DFT results

Crystal & Space group & Case & Functional & Remark & Result & experiment \\
\hline
L12 Ni$_{3}$Pd & - & - & PET-OMat-S (machine-learned potential) & - & minimum optical phonon frequency ω$_{min}$ at the Γ point (imaginary modes negative) 164.0 1/cm & - \\
NaMgAs & P4/nmm, #129 & uniaxially strained by -1% along [100] & DFT (LDA) & - & V/N 21.9 Å3/atom & unstrained NaMgAs (P4/nmm): volume 23.18 Å³/atom (diffraction) \\
ordered In0.25Ga0.25Al0.5P & R3m, No. 160 & - & DFT-PBEsol & - & minimum optical phonon frequency ω$_{min}$ at the Γ point (imaginary modes negative) 51.42 1/cm & - \\
Mo4S5Se3 & Pm & -2.4% biaxial strain in the (001) plane & HSE06@PBE & - & theoretical E$_{g}$^dir 1.505 eV & - \\
1T-MoTe$_{2}$ & - & - & r²SCAN+rVV10 & doubtful: it includes the strain energy of another functional's geometry & E$_{form}$ -0.11 eV/atom & MoTe2 (P21/m): formation enthalpy -84 kJ/mol (powder, 298.15 K, quoted from O'Hare and Hope) \\
ordered Hf$_{0.5}$Ti$_{0.5}$O$_{2}$ & Pc, #7 & ε$_{biax}$ = -0.8% in the (001) plane & DFT-HSE06 & - & theoretical E$_{g}$ 4.65 eV & Hf0.5Ti0.5O2 (orthorhombic, Pbcn): optical gap 3.42 eV (film, annealed, indirect allowed transition, XPS Hf:Ti 0.38:0.62, optical absorption) \\
Ni2SeO & P4/mmm & - & DFT-PBEsol & - & density of states within about 0.2 eV of the Fermi energy 0.896 states/eV per atom; average Fermi velocity 4.507 10⁵ m/s; DOS spin polarization near E$_{F}$ -6.04 %; highest spin magnetic moment among all atomic sites 0.443 μB & - \\
α-Co & P6$_{3}$/mmc, #194 & - & vdW-DF & without LO-TO splitting & maximum zone-center phonon frequency (no LO-TO splitting) 197 1/cm & - \\
Pb$_{2}$Sc$_{2}$Se$_{5}$ & P-3m1, #164 & P-3m1 atomic arrangement with 43% mixed pairs & rev-vdW-DF2 & - & V/N 26.6 Å3/atom & - \\
Au$_{3}$Ag$_{3}$In$_{2}$ & Pmm2, #25 & - & DFT-PBEsol & - & density of states within about 0.2 eV of the Fermi energy 0.261 states/eV per atom & - \\
K3Sb & P63/mmc & - & PET-OMAD-S+D3(BJ) (machine-learned potential) & - & E$_{form}$ -0.44 eV/atom & formation enthalpy -0.488 eV/atom (Na3Bi type, 298 K) \\
AgCdVF$_{6}$ & P-31c, #163 & - & PBE+U & - & highest spin magnetic moment among all atomic sites 1.890 μB & - \\
tetragonal BaTiO$_{3}$ & - & - & DFT-r2SCAN & doubtful: it includes the strain energy of another functional's geometry & total energy with respect to the Amm2 structure 0.36 meV atom⁻¹ & - \\
TaV$_{2}$MoO$_{6}$ & R3, #146 & uniaxially strained by -0.5% along [0001] & DFT-PBE & - & total magnetic moment per atom 0.31 Bohr magnetons per atom & - \\
AgTaO3 & R-3c & - & DFT-PBEsol & - & theoretical E$_{g}$ 1.71 eV & - \\
β-Zr & - & - & DFT-r2SCAN & - & V/N 22.9 Å3/atom & volume 23.72 Å³/atom (diffraction) \\